DFT results

| crystal | symmetry | expt. | method | calculated band gap [eV] |
|---|---|---|---|---|
| Rb2GeCl5F | I4mm | - | HSE06 | 3.77 |
| Ca₂GeS₄ | No. 4 | - | r2SCAN | 2.85 |
| HfCu₃Zn | No. 11 | - | r2SCAN | 0.00 |
| C₁₅H₁₆BrNO₅ | No. 2 | - | HSE06 | 3.53 |
| ordered Hg₀.₂₅Cd₀.₇₅Te | No. 121 | Hg0.25Cd0.75Te (alloy, F-43m): optical gap = 1.15 eV (film, electrodeposited as x = 0.72, annealed at 300 C with Hg loss, optical absorption) | HSE06 | 1.15 |
| cubic copper oxyselenite | - | band gap = 2.5 eV (cubic chiral, single crystal, 15 K, spectroscopic ellipsometry) | HSE06 | 3.64 |
| Fr₃AmSb₂O₆ | No. 164 | - | HSE06 | 2.90 |
| LaPS₄ | No. 14 | - | r2SCAN+rVV10 | 2.44 |
| SrGe₂As₂ | No. 105 | - | HSE06 | 0.51 |
| Li4CoPtO6 | C2 | - | HSE06 | 2.21 |
| Ba₆Pt₃Sb | No. 11 | - | HSE06 | 0.00 |
| BaMg₂Al₂N₄ | No. 8 | - | HSE06 | 3.34 |